Simulation summary

MnCo3 (space group Pm-3m, no. 221) by MEAM (force field) => bulk modulus 190 GPa
wurtzite CuCl by PBE+D3(BJ) => bulk modulus 57 GPa [lab value: CuCl (zincblende, F-43m): bulk modulus = 39.33 GPa (single crystal, adiabatic, ultrasonic pulse)]
wurtzite AlSb (space group P63mc, no. 186) by r2SCAN => bulk modulus 56 GPa [lab value: AlSb (F-43m): bulk modulus = 58.2 GPa]
Ge2SiN4 (space group Cc) by PET-OMat-S (machine-learned potential) => bulk modulus 205 GPa
rhombohedral Bi2Se3 (space group R-3m) by MACE-MPA-0+D3(BJ) (machine-learned potential) => bulk modulus 38 GPa [lab value: bulk modulus = 53 GPa (rhombohedral tetradymite, 300 K, high-pressure powder XRD)]
ordered Mg0.2Zn0.8O (space group R3m, no. 160) by MACE-MPA-0+D3(BJ) (machine-learned potential) => bulk modulus 136 GPa
GeZrO4 (space group Pmn21, no. 31) by SevenNet-l3i5 (machine-learned potential) => bulk modulus 199 GPa [lab value: GeZrO4 (I41/a): bulk modulus = 238 GPa]
MoSiAs (space group P4/nmm, no. 129) by MACE-MPA-0 (machine-learned potential) => bulk modulus 187 GPa